Simulation summary

| compound | space group | system | theory | volume per atom [Å^3/atom] | experiment |
|---|---|---|---|---|---|
| ordered Hf0.5Zr0.5O2 | I41/a, no. 88 | under biaxial strain of +4.5% in the (001) plane | GGA-PBE | 12.2 | - |
| V2MoRu | Fm-3m, no. 225 | - | MACE-MPA-0 (machine-learned potential) | 14.1 | - |
| FeTi2S4 | C2/m, no. 12 | - | GGA-PBEsol | 14.7 | - |
| demicheleite-(Cl) (BiSCl) | - | - | PET-OMat-S+D3(BJ) (machine-learned potential) | 25.3 | volume 25.79 Å³/atom (diffraction) |